DFT results

| Crystal | Space group | Case | Method | Result | lab value |
|---|---|---|---|---|---|
| Mo4S4Se3Te | P3m1 | Ta substituting for Mo (site 1 of 4), 1 in 12 | PBE+D3(BJ) | lattice constant a 3.251 Å; cell parameter along the c axis 24.95 Å; avg. dopant–NN distance (6 neighbors) 2.588 Å; relative variation of the volume per atom 0.483 % | - |
| Hf3C2N | I4/mmm | - | GGA-PBEsol | lattice constant a 3.235 Å; cell parameter along the c axis 13.73 Å | - |
| ordered W0.75Mo0.25Se2 | #25 | S_Se (site 1 of 4), 1 out of 16 | PBE+D3(BJ) | lattice constant a 3.272 Å; cell parameter along the b axis 12.75 Å; cell parameter along the c axis 5.667 Å; avg. dopant–NN distance (3 neighbors) 2.411 Å; relative variation of the volume per atom -0.716 % | - |
| NbMo2TiN4 | P2/m | W substituting for Mo (site 2 of 2), 12.5% W | r²SCAN | lattice constant a 4.980 Å; cell parameter along the b axis 2.871 Å; cell parameter along the c axis 5.668 Å; avg. dopant–NN distance (6 neighbors) 2.175 Å; relative variation of the volume per atom 0.013 % | - |
| CdCl2 | #12 | - | PBE+D3(BJ) | lattice constant a 6.682 Å; cell parameter along the b axis 3.857 Å; cell parameter along the c axis 6.234 Å | - |
| LaTaO4 | Cmc21 | N substituting for O (site 2 of 4), 1 in 16 | GGA-PBEsol | lattice constant a 3.922 Å; cell parameter along the b axis 14.69 Å; cell parameter along the c axis 5.604 Å; avg. dopant–NN distance (2 neighbors) 2.050 Å; relative variation of the volume per atom -0.440 % | - |
| Si-II | - | - | GGA-PBEsol | lattice constant a 4.766 Å; cell parameter along the c axis 2.642 Å; D_calc 3.108 g cm⁻³; average distance from each atom to its closest neighbor 2.473 Å; shortest interatomic contact 2.473 Å | Si (diamond cubic, Fd-3m): density 2.34 g/cm³ (293 K) |
| TaPO5 | C2/c | - | r²SCAN | lattice constant a 7.450 Å; cell parameter along the b axis 7.378 Å; cell parameter along the c axis 7.422 Å; D_calc 5.464 g cm⁻³; average distance from each atom to its closest neighbor 1.641 Å; β angle of the conventional unit cell 119.6 ° | - |
| InSc2Y2N5 | #139 | C_N (next to 1 In, 4 Sc and 1 Y), dopant: C, 20% | GGA-PBEsol | lattice constant a 3.358 Å; cell parameter along the c axis 23.18 Å; avg. dopant–NN distance (6 neighbors) 2.349 Å; relative variation of the volume per atom 1.961 % | - |
| PtTe | #166 | - | r²SCAN+D3(BJ) | lattice constant a 3.958 Å; cell parameter along the c axis 20.16 Å; D_calc 11.76 g cm⁻³; average distance from each atom to its closest neighbor 2.597 Å; average spacing between adjacent layers 6.719 Å | a = 3.961, c = 19.815 Å (ZrCl-type rhombohedral, 200 K, hexagonal setting, single crystal x-ray diffraction) |
| BiSbTe3 | R3m | - | PBE+D3(BJ) | lattice constant a 4.330 Å; cell parameter along the c axis 30.06 Å; D_calc 7.280 g cm⁻³; average distance from each atom to its closest neighbor 3.063 Å; average spacing between adjacent layers 10.02 Å | - |
| PdNi | #166 | - | GGA-PBEsol | lattice constant a 2.652 Å; cell parameter along the c axis 12.52 Å; D_calc 10.79 g cm⁻³; average distance from each atom to its closest neighbor 2.588 Å; average distance d_avg from Ni to the 12 nearest atoms 2.620 Å | - |